First-principles data

* PbBiTe3 [P-31m]: r2SCAN (remark: doubtful: it includes the strain energy of another functional's geometry) formation energy -0.12 eV/atom
* CoMn2Ni6 [C2/m]: PBEsol density of states within about 0.2 eV of the Fermi level 1.400 states/eV per atom, spin polarisation near the Fermi level 0.51 %, largest spin moment on one atom 2.770 μB
* CeLaCd3Pb3 [P-4m2], -2.4% biaxial strain in the (100) plane: r2SCAN calculated band gap 0.00 eV
* cubic ordered Mg0.25Hg0.75S [P-43m, cubic]: BLYP volume 27.5 Å³/atom
* Si2HCl5 [P21/c], +2.4% uniaxial strain along [001]: SevenNet-0+D3(BJ) (machine-learned potential) volume 26.8 Å³/atom
* cubic In4SnTe4 [Pa-3, cubic]: PET-MAD-S 1.6 (machine-learned potential) formation energy -0.40 eV/atom
* orthorhombic CsMg2Cu2As3 [Pmmm, orthorhombic], at 1 GPa: HSE06 density of states within about 0.2 eV of the Fermi level 0.294 states/eV per atom
* Mn6S4SeTe [Cm], +0.5% uniaxial strain along [001]: HSE06 (remark: not the ground state) longest distance from Se to its first shell of neighbours 2.595 Å, mean transverse strain -0.180 %
* GeO2 [Pa-3]: r2SCAN volume 8.6 Å³/atom; vs expt.: GeO2 (P42/mnm): volume = 9.23 Å³/atom (diffraction)
* monoclinic Mn2Co2PtNi3 [C2/m, monoclinic]: PET-OMat-S (machine-learned potential) (remark: not the ground state) elastic Debye temperature 406.3 K
* tetragonal Ca3AsClBr2 [P4/mmm, tetragonal]: PET-OMat-S (machine-learned potential) formation energy -1.95 eV/atom
* tetragonal Cd2LaInSi [I4mm, tetragonal], on the lattice of Mg2LaInSi: optB86b-vdW calculated band gap 0.00 eV